First-principles data

Calculations on SnSi3C4 (P-43m) (-1.6% axial strain in the [111] direction) with DFT (LDA) yield a volume of 11.2 Å³ per atom.

Calculations on MgScGaO4 (R3m) with DFT-PBE yield a calculated smallest direct gap of 3.403 eV.

With MACE-MPA-0 (machine-learned potential), we obtain for Zr2CO (R-3m) a volume of 12.7 Å³ per atom.

With PBE+SOC, we obtain for MgY6Ag (P-6m2) a volume of 29.0 Å³ per atom.

With DFT-PBEsol, we obtain for Ir2PtPdSi4 (Pm) (+1.6% biaxial strain parallel to (001), zero out-of-plane strain) a density of states within about 0.2 eV of the Fermi level of 0.169 states/eV per atom, an energy relative to the unstrained cell of 10.38 meV/atom and a mean in-plane stress, positive in tension of 7.100 GPa.

Calculations on Ti2Ga (P6_3/mmc) (+2% axial strain in the [11-20] direction) with DFT-PBEsol yield a density of states within about 0.2 eV of the Fermi level of 1.171 states/eV per atom, an energy relative to the unstrained cell of 3.719 meV/atom and a uniaxial stress, positive in tension of 3.736 GPa.

Calculations on AuGaTe2 (P-3m1) with DFT (LDA) yield a density of states within about 0.2 eV of the Fermi level of 0.455 states/eV per atom and a mean Fermi velocity of 7.193 10⁵ m/s.

When NbN (hexagonal epsilon-NbN, P63/mmc) is measured, the Poisson's ratio is 0.272 (ceramic, 300 K, ultrasonic interferometry) and the longitudinal speed of sound is 8.77 km/s (ceramic, 300 K, ultrasonic interferometry). When NbN (hexagonal) is measured, the Young's modulus is 480 GPa. When NbN (phase not stated) is measured, the shear modulus is 156 GPa (isotropic average). With rev-vdW-DF2, we obtain for WC-type niobium mononitride a density of states within about 0.2 eV of the Fermi level of 0.120 states/eV per atom, a shear modulus (Hill average) of 214.8 GPa, a Young's modulus (Hill average) of 526.5 GPa, an energy relative to the I41md structure of -31.21 meV/atom, a Poisson's ratio (Hill average) of 0.226 and a longitudinal speed of sound in a polycrystal of 8.664 km/s.

With RPBE, we obtain for LaPbAlNbO6 (F-43m) a calculated band gap of 0.00 eV.

Calculations on RbPbI2Br (P4/mmm) (at 1 gigapascals) with DFT (LDA) yield a hole mass (harmonic mean over directions) of 0.122 m_e.

Calculations on Ni2GeSi (Pmn2_1) (+1.5% strain along [001], no Poisson relaxation) with DFT-PBEsol yield a calculated band gap of 0.00 eV.

With DFT (r2SCAN), we obtain for a two-dimensional structure of TaNbS2Se2 (+1.6% in-plane biaxial strain) a work function of 5.05 eV.

Calculations on PdPt2 (Immm) with DFT-PBEsol yield an energy of formation of -0.02 eV per atom.

Experimentally, LiCl (Fm-3m) has an electronic permittivity of 2.78 and a refractive index of 1.662 (at 589.3 nm, immersion method). With PBE+D3, we obtain for LiCl (P63mc) a lowest optical phonon at the zone centre (negative if imaginary) of 72.56 cm⁻¹, a mean electronic relative permittivity of 2.498, a long-wavelength refractive index (mean over directions) of 1.581 and a birefringence (extraordinary less ordinary index) of 0.009.

With DFT-PBEsol, we obtain for LiLu4GaS8 (F-43m) a volume of 22.2 Å³ per atom.

Calculations on lithium osmate (R-3c) (ε_biax = +1.5% in the (0001) plane) with DFT (LDA) yield a density of states within about 0.2 eV of the Fermi level of 0.520 states/eV per atom.